Calculated properties

| Formula | Space group | expt. | Method | Result |
|---|---|---|---|---|
| ScRuPtGa | F-43m | - | DFT (r2SCAN) | states at the Fermi level 0.10 per eV per atom |
| Ti₂PtCu₂AuZn₂ | P4̄m2 | - | DFT (r2SCAN) | electrons per atom (filled shells, Au 5d) 9.6; band centre from the Fermi level (filled shells, Au 5d) -5.59 eV; electrons per atom (filled shells, Zn 3d) 10; band centre from the Fermi level (filled shells, Zn 3d) -7.46 eV |
| barium fluorogermanate (BaGeF₆) | R3̄m | volume 13.63 Å³/atom (diffraction) | DFT (r2SCAN) | volume 14.2 Å³/atom |
| rubidium hexaiodotellurate(IV) (Rb₂TeI₆) | Fm3̄m | - | r2SCAN+rVV10 | mean electron effective mass 0.27 m_e |
| SiPBr | Pmn21 | - | hybrid DFT (HSE06) | calculated band gap 2.86 eV |
| CH7N5O3 | P-1 | - | r2SCAN+rVV10 | nearest neighbours (H–N) 1.01 Å; nearest neighbours (O–N) 1.25 Å; nearest neighbours (C–N) 1.32 Å |
| Zr₄AlC₃ | P6₃/mmc | - | DFT (r2SCAN) | electrons per atom (filled shells, Zr 4d) 2.8; electrons per atom (filled shells, Al 3p) 2.2; band centre from the Fermi level (filled shells, Al 3p) -1.85 eV; electrons per atom (filled shells, C 2p) 3.3; band centre from the Fermi level (filled shells, C 2p) -2.90 eV |
| sodium phosphate dibasic (Na₂HPO₄) | P2₁/c | - | DFT (r2SCAN) | mean Bader basin volume (Na) 8.5 Å³; mean Bader basin volume (H) 1.3 Å³; mean Bader basin volume (P) 2.9 Å³; mean Bader basin volume (O) 17.3 Å³ |